Computed values

When Bi4Pb7Se13 (space group No. 12) (+1% axial strain in the [100] direction) is calculated with DFT-PBEsol, the V/N is 28.6 Å³/atom. When unstrained Bi4Pb7Se13 (C2/m) is measured, the volume is 28.80 Å³/atom (300 K, diffraction). When CaV2O6 (space group C2/m) is calculated with DFT-PBE, the unit-cell edge length a is 10.81 angstrom, the cell length b is 3.657 angstrom, the unit-cell parameter c is 7.260 angstrom, the ρ is 2.803 g/cm^3, the average nearest-neighbor distance ⟨d_NN⟩ is 1.791 angstrom and the conventional-cell β is 100.7 °. In experiments on CaV2O6 (C2/m), a = 10.049, b = 3.671, c = 7.033 Å (powder XRD, on the paper's own axes). We ran DFT (LDA) on an ultrathin sheet of Bi2PbTe4 and found that its min. optical phonon freq. at Γ (imag. as negative) is 28.48 cm-1. When GaAl2BN4 (space group P-6m2) (at 4 GPa) is calculated with MACE-MPA-0+D3(BJ) (machine-learned potential), the V/N is 10.3 Å³/atom. When Cu3Ni3Sn2 (space group No. 160) is calculated with DFT-PBE, the average DOS within approximately ±0.2 eV of the Fermi level is 0.476 states/eV per atom. When Ge2Sb2SeTe4 (space group Cm) (-3% biaxial strain in the (010) plane) is calculated with DFT-PBEsol, the unit-cell edge length a is 12.86 angstrom, the cell length b is 5.969 angstrom, the unit-cell parameter c is 9.056 angstrom, the ρ is 6.561 g/cm^3, the average nearest-neighbor distance ⟨d_NN⟩ is 2.800 angstrom and the minimum distance from Sb to its nearest neighbors is 2.701 angstrom. We ran DFT (r2SCAN) on Ta3Ge4Si2 (space group C222) and found that its unit-cell edge length a is 4.911 angstrom, its cell length b is 8.505 angstrom, its unit-cell parameter c is 6.680 angstrom, its ρ is 10.59 g/cm^3, its average nearest-neighbor distance ⟨d_NN⟩ is 2.602 angstrom and its minimum distance from Ta to its nearest neighbors is 2.619 angstrom. When NbO8RuW2 (space group No. 65) (external pressure of 12 GPa) is calculated with DFT-PBEsol, the longest Ru–neighbour distance in the first coordination sphere is 2.019 angstrom and the change in cell volume is -3.796 %. When GeIrPtSi (space group No. 11) (-4.5% [010] uniaxial strain, lateral dimensions fixed) is calculated with RPBE, the average DOS within approximately ±0.2 eV of the Fermi level is 0.186 states/eV per atom. We ran r²SCAN+D3(BJ) on ordered GaSe0.625S0.375 (space group No. 8) (-3.6% equibiaxial strain in (100), other strain components zero) and found that its average nearest-neighbor distance ⟨d_NN⟩ is 2.347 angstrom, its minimum distance from S to its nearest neighbors is 2.299 angstrom and its longest S–neighbour distance in the first coordination sphere is 2.310 angstrom. We ran DFT (r2SCAN) on YGa3O6 (space group R3) (on the lattice of InGa3O6) and found that its theoretical E_g^dir is 3.786 eV. We ran DFT-PBEsol on an ultrathin sheet of S8VZr3 and found that its magnetization M is 0.08 μ_B/atom. We ran RPBE on PPbSY (space group No. 123) and found that its V/N is 25.5 Å³/atom. We ran DFT (r2SCAN) on MoIr (space group P-3m1) and found that its average DOS within approximately ±0.2 eV of the Fermi level is 0.865 states/eV per atom. When In4N3P (space group No. 215) is calculated with DFT (LDA) (remark: doubtful), the G_Hill is 38.26 GPa, the aggregate Young's modulus Y (VRH) is 103.0 GPa, the elastic stiffness c11 is 143.6 GPa, the elastic stiffness c12 is 96.02 GPa, the elastic stiffness c44 is 52.58 GPa and the isotropic Poisson ratio (VRH) is 0.346. We ran DFT-PBEsol on Ba2O6PbSn (space group No. 123) and found that its V/N is 14.8 Å³/atom. We ran LAK on cubic Ag2O (space group Pn-3m) (-2.4% biaxial strain in the (001) plane) and found that its theoretical E_g^dir is 0.294 eV. In the lab, unstrained Ag2O (Pn-3m) shows a band gap of 1.2 eV (300 K). When an ultrathin sheet of ClOTi (biaxial strain ε_∥ = +1.2%) is calculated with DFT-PBE, the workfunction is 5.17 eV. We ran DFT-PBE on ordered Mg0.75Zn0.25O (space group No. 164) (P-3m1 site ordering, fraction of unlike pairs = 50%) and found that its enthalpy of formation is -2.36 eV atom⁻¹. We ran DFT-PBE on a sheet of NiSBr and found that its average DOS within approximately ±0.2 eV of the Fermi level is 0.621 states/eV per atom. When ordered ZrSe1.5S0.5 (space group No. 8) is calculated with PBE+D3(BJ), the unit-cell edge length a is 13.54 angstrom, the cell length b is 3.709 angstrom, the unit-cell parameter c is 6.412 angstrom, the ρ is 5.287 g/cm^3, the average nearest-neighbor distance ⟨d_NN⟩ is 2.614 angstrom and the conventional-cell β is 118.3 °. When Cd4O4SbY (space group No. 123) (fixed YCd4AsO4 cell) is calculated with hybrid DFT (HSE06), the theoretical band gap is 0.98 eV. When Al4C5HfZr (space group No. 160) is calculated with PET-OMat-S (machine-learned potential), the G_Hill is 129.6 GPa, the aggregate Young's modulus Y (VRH) is 314.8 GPa, the elastic stiffness c11 is 364.9 GPa, the elastic stiffness c12 is 121.0 GPa, the elastic stiffness c13 is 80.15 GPa and the elastic stiffness c33 is 365.0 GPa. When 2H-Se2W (+3% [11-20] uniaxial strain, lateral dimensions fixed) is calculated with PBE+D3(BJ), the theoretical E_g^dir is 1.403 eV. When unstrained Se2W (2H, P63/mmc) is measured, the smallest direct gap is 1.78 eV (single crystal, 117 K, A exciton series limit, n = 2 to 5, thickness above 200 nm, exciton absorption series).